Calculated properties

Compound & Symmetry & Functional & Result & observed \\
\hline
orthorhombic CaPtO3 & Cmcm, No. 63 & PBEsol & shear modulus of a randomly oriented polycrystal 75.3 GPa; E_iso 196 GPa; isotropic transverse contraction ratio 0.302; elastic stiffness c11 362 GPa; elastic stiffness c12 98.3 GPa; elastic stiffness c13 68.9 GPa & - \\
Cr2GeC MAX phase & - & revPBE+D3 & shear modulus of a randomly oriented polycrystal 104 GPa; E_iso 267 GPa; isotropic transverse contraction ratio 0.286; elastic stiffness c11 317 GPa; elastic stiffness c12 137 GPa; elastic stiffness c13 148 GPa & shear modulus = 80 GPa (211 MAX phase), Young's modulus = 245 GPa, Poisson's ratio = 0.29 (ultrasound) \\
RbTiO(PO4) & Pna21 & r2SCAN & shear modulus of a randomly oriented polycrystal 55.3 GPa; E_iso 138 GPa; isotropic transverse contraction ratio 0.244; elastic stiffness c12 44.9 GPa; elastic stiffness c13 49.7 GPa; elastic stiffness c33 170 GPa & - \\
zircon-type ZrSiO4 & - & HSE06+D3 & shear modulus of a randomly oriented polycrystal 111 GPa; E_iso 288 GPa; isotropic transverse contraction ratio 0.299; elastic stiffness c11 444 GPa; elastic stiffness c12 71.4 GPa; elastic stiffness c13 160 GPa & shear modulus = 109 GPa (zircon, single crystal, 298 K, isotropic average, nonmetamict), Young's modulus = 210 GPa (zircon, ceramic, sintered, 5-15% porosity), Poisson's ratio = 0.25 (zircon, 298 K), C11 = 424.4 GPa (zircon), C12 = 69.7 GPa (zircon, single crystal, 298 K, nonmetamict), C13 = 154.2 GPa (zircon, single crystal, set ii of three) \\
NASICON-type RbTi2(PO4)3 & - & r2SCAN & shear modulus of a randomly oriented polycrystal 62.2 GPa; E_iso 160 GPa; isotropic transverse contraction ratio 0.290; elastic stiffness c11 178 GPa; elastic stiffness c12 72.7 GPa; elastic stiffness c13 109 GPa & - \\
rock-salt YSb & Fm-3m, No. 225 & vdW-DF-cx & shear modulus of a randomly oriented polycrystal 38.1 GPa; E_iso 95.9 GPa; isotropic transverse contraction ratio 0.258; elastic stiffness c11 166 GPa; elastic stiffness c12 15.9 GPa; elastic stiffness c13 15.9 GPa & - \\
rock-salt RbI & Fm-3m & HSE06+D3 & shear modulus of a randomly oriented polycrystal 5.87 GPa; E_iso 15.3 GPa; isotropic transverse contraction ratio 0.306; elastic stiffness c11 35.8 GPa; elastic stiffness c12 1.9 GPa; elastic stiffness c13 1.9 GPa & shear modulus = 5 GPa, Young's modulus = 13.04 GPa (NaCl structure, polycrystal, 298 K, Voigt-Reuss-Hill average of single-crystal constants, from single-crystal elastic constants), Poisson's ratio = 0.309 (298.15 K), C11 = 25.6 GPa (single crystal, 298 K, adiabatic), C12 = 3.75 GPa (rock salt, single crystal) \\
C15 NbCr2 & - & revPBE & shear modulus of a randomly oriented polycrystal 63.6 GPa; E_iso 174 GPa; isotropic transverse contraction ratio 0.368; elastic stiffness c11 295 GPa; elastic stiffness c12 183 GPa; elastic stiffness c13 183 GPa & shear modulus = 79.6 GPa (experiment quoted from Chu et al. 1995), Young's modulus = 214.1 GPa (experiment quoted from Chu et al. 1995), Poisson's ratio = 0.34 (experiment quoted from Chu et al. 1995) \\
perovskite KNiF3 & - & PBE & shear modulus of a randomly oriented polycrystal 38.5 GPa; E_iso 98.7 GPa; isotropic transverse contraction ratio 0.281; elastic stiffness c11 138 GPa; elastic stiffness c12 43.4 GPa; elastic stiffness c13 43.4 GPa & shear modulus = 45.6 GPa (VRH average of elastic constants of Rousseau et al.), Poisson's ratio = 0.273 (cubic perovskite, 298 K, Hill average of measured single-crystal elastic constants, ultrasonic pulse) \\
Ti2AlC MAX phase & - & AM05 & shear modulus of a randomly oriented polycrystal 121 GPa; E_iso 285 GPa; isotropic transverse contraction ratio 0.176; elastic stiffness c11 323 GPa; elastic stiffness c12 67.2 GPa; elastic stiffness c13 64.6 GPa & shear modulus = 118.8 GPa (300 K, resonant ultrasound spectroscopy), Young's modulus = 277 GPa (MAX phase), Poisson's ratio = 0.169 (300 K, resonant ultrasound spectroscopy) \\
delafossite CoPdO2 & R-3m, No. 166 & r²SCANh & shear modulus of a randomly oriented polycrystal 102 GPa; E_iso 268 GPa; isotropic transverse contraction ratio 0.312; elastic stiffness c11 364 GPa; elastic stiffness c12 137 GPa; elastic stiffness c13 138 GPa & - \\
cubic Co3O4 & Fd-3m, No. 227 & AM05 & shear modulus of a randomly oriented polycrystal 81.5 GPa; E_iso 218 GPa; isotropic transverse contraction ratio 0.339; elastic stiffness c11 328 GPa; elastic stiffness c12 174 GPa; elastic stiffness c13 174 GPa & shear modulus = 83.7 GPa (polycrystal, 295 K, resonant ultrasound spectroscopy), Young's modulus = 219 GPa (polycrystal, 295 K, resonant ultrasound spectroscopy), Poisson's ratio = 0.308 (polycrystal, 295 K, resonant ultrasound spectroscopy) \\
cubic KMnF3 & - & SCAN & shear modulus of a randomly oriented polycrystal 30.2 GPa; E_iso 79.6 GPa; isotropic transverse contraction ratio 0.318; elastic stiffness c11 132 GPa; elastic stiffness c12 43.5 GPa; elastic stiffness c13 43.5 GPa & shear modulus = 32.5 GPa (VRH average of elastic constants of Aleksandrov et al.), Poisson's ratio = 0.294 (cubic perovskite, 298 K, Hill average of single-crystal elastic constants, ultrasonic pulse), C11 = 115.3 GPa (perovskite, 293 K, sound velocity), C12 = 39.7 GPa (perovskite, 293 K, sound velocity) \\
hexagonal LuMnO3 & P63cm, No. 185 & revPBE & shear modulus of a randomly oriented polycrystal 71.0 GPa; E_iso 184 GPa; isotropic transverse contraction ratio 0.294; elastic stiffness c11 206 GPa; elastic stiffness c12 98.9 GPa; elastic stiffness c13 113 GPa & - \\
hexagonal Re2C & P63/mmc, No. 194 & PBEsol & shear modulus of a randomly oriented polycrystal 283 GPa; E_iso 697 GPa; isotropic transverse contraction ratio 0.230; elastic stiffness c11 772 GPa; elastic stiffness c12 241 GPa; elastic stiffness c13 218 GPa & - \\
zircon-type DyVO4 & - & r²SCANh & shear modulus of a randomly oriented polycrystal 56.0 GPa; E_iso 149 GPa; isotropic transverse contraction ratio 0.332; elastic stiffness c11 270 GPa; elastic stiffness c12 51.2 GPa; elastic stiffness c13 92.4 GPa & C11 = 242 GPa (tetragonal I4_1/amd, 298 K, Brillouin scattering), C12 = 50 GPa (tetragonal I4_1/amd, 298 K, Brillouin scattering) \\
CsCl-type LaAg & Pm-3m & PBEsol & shear modulus of a randomly oriented polycrystal 14.8 GPa; E_iso 40.9 GPa; isotropic transverse contraction ratio 0.383; elastic stiffness c11 68.0 GPa; elastic stiffness c12 53.6 GPa; elastic stiffness c13 53.6 GPa & C11 = 60.3 GPa (270 K, elastic constant measurement), C12 = 43.2 GPa (270 K, elastic constant measurement) \\
spinel-type K2Hg(CN)4 & - & PBE0 & shear modulus of a randomly oriented polycrystal 3.67 GPa; E_iso 10.2 GPa; isotropic transverse contraction ratio 0.392; elastic stiffness c11 21.9 GPa; elastic stiffness c12 12.7 GPa; elastic stiffness c13 12.7 GPa & - \\
TiOCl & Pmmn & LDA & shear modulus of a randomly oriented polycrystal 35.0 GPa; E_iso 83.9 GPa; isotropic transverse contraction ratio 0.199; elastic stiffness c11 163 GPa; elastic stiffness c12 4.9 GPa; elastic stiffness c13 18.3 GPa & - \\
alpha-As2Te3 & - & AM05 & shear modulus of a randomly oriented polycrystal 16.5 GPa; E_iso 38.9 GPa; isotropic transverse contraction ratio 0.181; elastic stiffness c11 25.7 GPa; elastic stiffness c12 5.5 GPa; elastic stiffness c13 3.7 GPa & - \\
cubic Laves phase LaAl2 & - & vdW-DF2 & shear modulus of a randomly oriented polycrystal 39.7 GPa; E_iso 97.4 GPa; isotropic transverse contraction ratio 0.228; elastic stiffness c11 123 GPa; elastic stiffness c12 28.2 GPa; elastic stiffness c13 28.2 GPa & C11 = 144 GPa \\
orthorhombic ZnSb & Pbca, No. 61 & vdW-DF2 & shear modulus of a randomly oriented polycrystal 12.0 GPa; E_iso 31.7 GPa; isotropic transverse contraction ratio 0.322; elastic stiffness c11 37.7 GPa; elastic stiffness c12 25.8 GPa; elastic stiffness c13 25.8 GPa & shear modulus = 30.6 GPa (polycrystal, 295 K, from ultrasonic speeds and density), Young's modulus = 80.6 GPa (single crystal, 300 K, Hill average of ultrasonic elastic constants), Poisson's ratio = 0.253 (single crystal, 300 K, Hill average of ultrasonic elastic constants) \\
Ca3Cr2Si3O12 garnet & - & revTPSS & shear modulus of a randomly oriented polycrystal 88.1 GPa; E_iso 222 GPa; isotropic transverse contraction ratio 0.258; elastic stiffness c11 291 GPa; elastic stiffness c12 83.4 GPa; elastic stiffness c13 83.4 GPa & shear modulus = 92 GPa (uvarovite garnet), C11 = 304 GPa (uvarovite, garnet, single crystal, 298 K), C12 = 91 GPa (uvarovite, garnet, single crystal, 298 K) \\
CaGeO3 perovskite & Pnma, No. 62 & BLYP & shear modulus of a randomly oriented polycrystal 92.0 GPa; E_iso 229 GPa; isotropic transverse contraction ratio 0.246; elastic stiffness c11 262 GPa; elastic stiffness c12 95.1 GPa; elastic stiffness c13 83.4 GPa & shear modulus = 109.5 GPa (ultrasonic interferometry with synchrotron X-rays) \\
monoclinic NbSe3 & P21/m, No. 11 & revTPSS & shear modulus of a randomly oriented polycrystal 20.8 GPa; E_iso 50.0 GPa; isotropic transverse contraction ratio 0.202; elastic stiffness c11 25.7 GPa; elastic stiffness c12 7.8 GPa; elastic stiffness c13 14.1 GPa & Young's modulus = 250 GPa (298 K, along chain axis, vibrating reed) \\
EuB6 & Pm-3m & PBE+D3 & shear modulus of a randomly oriented polycrystal 110 GPa; E_iso 269 GPa; isotropic transverse contraction ratio 0.219; elastic stiffness c11 456 GPa; elastic stiffness c12 10.9 GPa; elastic stiffness c13 10.9 GPa & C11 = 415 GPa (single crystal, 200 K, ultrasonic), C12 = 42 GPa (single crystal, 200 K, ultrasonic) \\
monoclinic NaLiHSiB3O8 & P21/c, No. 14 & MS2 & shear modulus of a randomly oriented polycrystal 37.9 GPa; E_iso 93.4 GPa; isotropic transverse contraction ratio 0.232; elastic stiffness c11 126 GPa; elastic stiffness c12 30.0 GPa; elastic stiffness c13 11.3 GPa & - \\
scheelite-type PbWO4 & I41/a, No. 88 & revTPSS & shear modulus of a randomly oriented polycrystal 24.7 GPa; E_iso 66.3 GPa; isotropic transverse contraction ratio 0.344; elastic stiffness c11 109 GPa; elastic stiffness c12 67.2 GPa; elastic stiffness c13 50.2 GPa & - \\
BN & F-43m & r²SCAN+D4 & shear modulus of a randomly oriented polycrystal 408 GPa; E_iso 912 GPa; isotropic transverse contraction ratio 0.118; elastic stiffness c11 832 GPa; elastic stiffness c12 180 GPa; elastic stiffness c13 180 GPa & shear modulus = 409 GPa (cubic, isotropic average), Young's modulus = 900 GPa (cubic), Poisson's ratio = 0.12 (single crystal, dense-aggregate value from single-crystal elastic constants), C11 = 820 GPa (cubic (c-BN)), C12 = 190 GPa \\
spinel FeCr2O4 & - & rev-vdW-DF2 & shear modulus of a randomly oriented polycrystal 59.6 GPa; E_iso 162 GPa; isotropic transverse contraction ratio 0.355; elastic stiffness c11 248 GPa; elastic stiffness c12 155 GPa; elastic stiffness c13 155 GPa & shear modulus = 104.9 GPa (chromite, spinel, single crystal, 298 K), C11 = 322.5 GPa (chromite, single crystal, 298 K), C12 = 143.7 GPa (chromite, single crystal, 298 K) \\
LiLuF4 & I41/a & r²SCAN0 & shear modulus of a randomly oriented polycrystal 37.8 GPa; E_iso 100 GPa; isotropic transverse contraction ratio 0.327; elastic stiffness c11 142 GPa; elastic stiffness c12 61.6 GPa; elastic stiffness c13 70.2 GPa & - \\
V2GeC & P63/mmc & rVV10 & shear modulus of a randomly oriented polycrystal 96.3 GPa; E_iso 244 GPa; isotropic transverse contraction ratio 0.265; elastic stiffness c11 276 GPa; elastic stiffness c12 113 GPa; elastic stiffness c13 128 GPa & - \\